Simulation summary

formula; symmetry; system; method; remark; result; measured
spinel cadmium dichromium tetraoxide; #227; no spin; PBE+U; doubtful: it includes the strain energy of another functional's geometry; energy difference ΔE relative to the ferromagnetically initialised solution 3367 meV per Cr atom; -
sodium lanthanum titanate; #225; at 12 GPa; DFT-PBE; -; "Voigt–Reuss–Hill shear modulus 118.5 GPa; VRH-averaged elastic modulus E 303.6 GPa; C11 423.5 GPa; C12 135.7 GPa; C44 104.0 GPa"; -
BaSrRu2O6; #38; -; hybrid DFT (HSE06); doubtful; maximum local spin moment 1.172 μ_B; -
ordered PbSe0.5Te0.5; #6; -; DFT-PBE; -; average volume per atom 32.9 Å3/atom; -
Sr2ZrPbO6; #12; -; DFT-PBE; -; "theoretical density 6.464 g cm⁻³; mean NN distance 2.189 Å; lattice parameter along the a axis 10.21 Å; b 5.923 Å; length of lattice vector c 5.934 Å; angle β between the conventional lattice vectors a and c 125.4 °"; -
CdCaO2; P-4m2; -; DFT-PBEsol; -; "Voigt–Reuss–Hill shear modulus 15.00 GPa; VRH-averaged elastic modulus E 42.24 GPa; C11 136.1 GPa; C12 76.17 GPa; C13 84.97 GPa"; -
WTi3O8; #12; -1% biaxial strain in the (001) plane; DFT (r2SCAN); -; theoretical energy band gap 0.00 eV; -
Ti3Co3Si2Ge; #174; -; MS2; -; magnetic moment 0.11 μ_B/atom; -
ordered Sn0.25Si0.75O2; #42; -; DFT-PBE; doubtful; reciprocal of the direction-averaged inverse hole effective mass 1.903 m_0; -
SnZn4O5; #160; -; BLYP; doubtful: the gap is so narrow that the bands may be crossed or inverted; theoretical energy band gap 0.10 eV; -
copper cobalt tin sulphide; #42; -1% biaxial strain in the (001) plane; DFT-PBEsol; -; average volume per atom 18.5 Å3/atom; unstrained Cu2CoSnS4 (I-42m): volume = 19.63 Å³/atom (diffraction)
PbAl2TiO6; #164; -; DFT (r2SCAN); -; magnetic moment 0.00 μ_B/atom; -